First-principles data

As measured, Ag (Fm-3m) at ambient pressure has a volume of 17.06 Å³/atom (diffraction). With PBE+D3(BJ), we obtain for Ag (space group Fm-3m) (at 6 GPa) a volume per atom of 16 Å³ per atom. With r2SCAN meta-GGA, we obtain for MoV3O8 (space group C2/m, monoclinic) a volume per atom of 10 Å³ per atom. With GGA-PBE, we obtain for La2ScYO6 (space group P21/c) a volume per atom of 15 Å³ per atom. Calculations on SnSi5C6 (space group P3m1, trigonal) (+2% strain applied along the [0001] axis) with GFN1-xTB (tight binding) yield a volume per atom of 12 Å³ per atom. Calculations on HfOHCl (space group Pmm2, orthorhombic) with MS2 yield a volume per atom of 14 Å³ per atom. With GFN1-xTB (tight binding), we obtain for In2AlP3 (space group P3m1, trigonal) a volume per atom of 25 Å³ per atom. Calculations on YKO2 (space group P63/mmc, hexagonal) (at 1.5 GPa) with GGA-PBEsol yield a volume per atom of 18 Å³ per atom. With PET-OMat-S (machine-learned potential), we obtain for Co2Ni2SiGe (space group P-6m2, hexagonal) (at 4 GPa) a volume per atom of 11 Å³ per atom. Calculations on SrSnS3 (space group Amm2, orthorhombic) (at 4.5 GPa) with revPBE yield a volume per atom of 24 Å³ per atom. When MnZn3 (Pm-3m) is measured, the volume is 14.38 Å³/atom (diffraction). Calculations on MnZn3 (space group P-6m2) with PET-OMat-S (machine-learned potential) (remark: not the ground state) yield a volume per atom of 14 Å³ per atom. Calculations on Ir2Pt2GeSi3 (space group Pm, monoclinic) (+1% strain applied along the [100] axis) with PET-OMAD-S (machine-learned potential) yield a volume per atom of 15 Å³ per atom. With RPBE, we obtain for ZrNb2V3N6 (space group P3m1, trigonal) a volume per atom of 10 Å³ per atom. Experiment gives HgO (Imm2) a volume of 16.13 Å³/atom (diffraction). Calculations on mercury oxide (space group P3221, trigonal) with PBEsol+D3(BJ)-ATM yield a volume per atom of 16 Å³ per atom. Experimentally, unstrained ZnS (8-layer polytype, P63mc) has a volume of 19.71 Å³/atom (diffraction). With PET-MAD-S 1.6 (machine-learned potential), we obtain for 8H-zinc(II) sulfide (under biaxial strain of +0.5% in the (10-10) plane) a volume per atom of 20 Å³ per atom. Calculations on Ca3Cd3Sb4 (space group P-42m, tetragonal) (at 6 GPa) with CHGNet 0.3.0 (machine-learned potential) (remark: doubtful: it relaxed to a cell whose proportions differ from the given one's by over 8%) yield a volume per atom of 31 Å³ per atom. Calculations on Mg2CdZnTe4 (space group Pm, monoclinic) (Pm configuration, 62% heteroatomic pairs) with PET-OMAD-S (machine-learned potential) yield a volume per atom of 32 Å³ per atom. Calculations on SiGe (space group Pm, monoclinic) (-0.8% strain applied along the [010] axis) with GFN1-xTB (tight binding) yield a volume per atom of 23 Å³ per atom. With GGA-PBEsol, we obtain for titanium orthosilicate (space group Cmmm, orthorhombic) a volume per atom of 9 Å³ per atom. With GGA-PBE, we obtain for Si3GeSn2 (space group Cm, monoclinic) a volume per atom of 25 Å³ per atom. Experiment gives unstrained Ni (Fm-3m) a volume of 10.94 Å³/atom (293 K, diffraction). With CHGNet 0.3.0 (machine-learned potential), we obtain for nickel (space group Fm-3m, cubic) (under biaxial strain of +0.8% in the (111) plane) a volume per atom of 11 Å³ per atom. Calculations on PbGa (space group I-4m2) with GGA-PBE yield a volume per atom of 27 Å³ per atom. With GGA-PBEsol, we obtain for titanium monosilicide (space group Cmmm, orthorhombic) a volume per atom of 14 Å³ per atom. Calculations on Sn3Ge2Si (space group P3m1) with GGA-PBEsol yield a volume per atom of 28 Å³ per atom. Calculations on Rh2O3 (space group R-3c) (at 1.5 GPa) with PET-OMat-S (machine-learned potential) yield a volume per atom of 11 Å³ per atom. Calculations on Cu2InScO4 (space group P-3m1, trigonal) with GGA-PBEsol yield a volume per atom of 13 Å³ per atom. With PET-OMat-S (machine-learned potential), we obtain for PdNi6Al (space group P4/mmm, tetragonal) a volume per atom of 12 Å³ per atom. With r2SCAN meta-GGA, we obtain for TaZrSi2 (space group R-3m) a volume per atom of 18 Å³ per atom. With GFN1-xTB (tight binding), we obtain for CSi2 (space group P-3m1, trigonal) a volume per atom of 16 Å³ per atom. Measurements on LaGaO3 (Pnma) find a volume of 11.78 Å³/atom (diffraction). Calculations on cubic lanthanum gallium oxide with GGA-PBE yield a volume per atom of 12 Å³ per atom. As measured, Na3Sb (P63/mmc) has a volume of 29.48 Å³/atom (diffraction). With LAK, we obtain for hexagonal trisodium antimonide a volume per atom of 29 Å³ per atom. With GGA-PBE, we obtain for ScGaAl2N4 (space group P-42m) a volume per atom of 12 Å³ per atom. With optB88-vdW, we obtain for AlB2N3 (space group Cmc21) a volume per atom of 7 Å³ per atom.